Computed values

hexagonal WSbBr [P-6m2] | PBE+D3(BJ) | formation enthalpy 0.29 eV per atom
monoclinic ordered Zr0.25Ti0.75O2 [Pm], -2% uniaxial strain parallel to [100] | PBEsol | maximum distance from Zr to its first-shell neighbors 2.141 Å | mean strain normal to the load axis 0.227 %
hexagonal ScTaC2 [P6_3/mmc] | PET-MAD-S 1.6 (machine-learned potential) | cell volume per atom 11.8 Å³ per atom
tetragonal Ba3ZrSn2O9 [P4/mmm], at a pressure of 4 GPa | PBEsol | volumetric strain -2.412 %
rhombohedral LaBiAl2O6 [R32], under biaxial strain of +0.75% in the (0001) plane | PBE | direction-averaged hole mass mh (harmonic mean) 1.787 m_0 | E(ε) − E(0) 1.407 meV/atom | mean in-plane normal stress in the tension-positive convention 3.013 GPa
monoclinic Li5Ni2Mn5O12 [C2] | r²SCAN | total magnetic moment per atom 1.00 μB/atom
trigonal ordered Sn0.25Ge0.75 [P3m1], sheared by +4.5% between the [1-100] and [11-20] axes | LDA | E(ε) − E(0) 6.184 meV/atom | shearing stress (τ) 1.759 GPa
CuSbS2 [Pnma] | r²SCAN | calculated Eg 0.87 eV [measured: band gap 1.5 eV (approximate)]
trigonal Nb2CN [P3m1], -2% uniaxial strain parallel to [1-100] | PBE | D(E) averaged from about 0.2 eV below to about 0.2 eV above EF 0.668 states/eV per atom | E(ε) − E(0) 1.101 meV/atom | stress along the uniaxial loading direction (positive for tension) -1.825 GPa
trigonal BaCl2 [P-3m1] | PET-OMat-S+D3(BJ) (machine-learned potential) | cell volume per atom 36.9 Å³ per atom [measured: BaCl2 (Fm-3m): volume 32.95 Å³/atom (diffraction)]
In3AlSb4 [Cm] | PBEsol | cell volume per atom 33.2 Å³ per atom
B3 BeSe, +1% uniaxial strain parallel to [110] | GW (G0W0 from PBEsol) | calculated smallest direct gap 5.642 eV [measured: unstrained BeSe (zincblende, F-43m): smallest direct gap 5.5 eV (direct gap at zone centre)]
trigonal PtHgIn [P3m1], P3m1-type order, 33% pairs of dissimilar atoms | r²SCAN | cell volume per atom 22.2 Å³ per atom
GaTaO4 [C2] | PBE | calculated Eg 3.35 eV [measured: GaTaO4 (P2/c): band gap 4.61 eV (powder, diffuse reflectance)]
Zr2CS MAX phase | PBEsol | D(E) averaged from about 0.2 eV below to about 0.2 eV above EF 0.205 states/eV per atom
orthorhombic Au5In [Pmm2] | LDA | D(E) averaged from about 0.4 eV below to about 0.4 eV above EF 0.296 states/eV per atom
trigonal CuFeSe2 [P3m1], under biaxial strain of +0.75% in the (0001) plane | PBE | lattice parameter a 3.935 Å | unit-cell parameter c 6.487 Å | density ρ 5.294 g/cm3 | mean nearest-neighbour (NN) spacing 2.384 Å | shortest Se–neighbor distance in the first coordination shell 2.345 Å | maximum distance from Se to its first-shell neighbors 2.444 Å [measured: unstrained CuFeSe2 (eskebornite, Pm-3m): density 5.44 g/cm³ (calculated from X-ray cell)]
monoclinic Ni3Cu3Sn2 [Pm], -1% uniaxial strain parallel to [100] | LDA | D(E) averaged from about 0.2 eV below to about 0.2 eV above EF 0.451 states/eV per atom | E(ε) − E(0) 0.380 meV/atom | stress along the uniaxial loading direction (positive for tension) -0.793 GPa
rhombohedral NiBi2SnO6 [R3] | PBE | max. atomic spin moment ms 1.555 μB
BiSbSeTe2, nanosheet | r²SCAN | ionisation energy 5.34 eV
rhombohedral Au2PCl [R3m] | r²SCAN | formation enthalpy -0.03 eV per atom
rhombohedral In6AlP7 [R3m] | revPBE+D3(BJ) | direction-averaged hole mass mh (harmonic mean) 0.183 m_0
cubic LiAg2Ge [Fm-3m] | r²SCAN | D(E) averaged from about 0.2 eV below to about 0.2 eV above EF 0.236 states/eV per atom | Fermi-surface average of vF 10.88 10⁵ m/s
MgZnO2 [R-3m] | PET-MAD-S 1.6 (machine-learned potential) | relative energy vs. the C2/m polymorph 1.38 meV/atom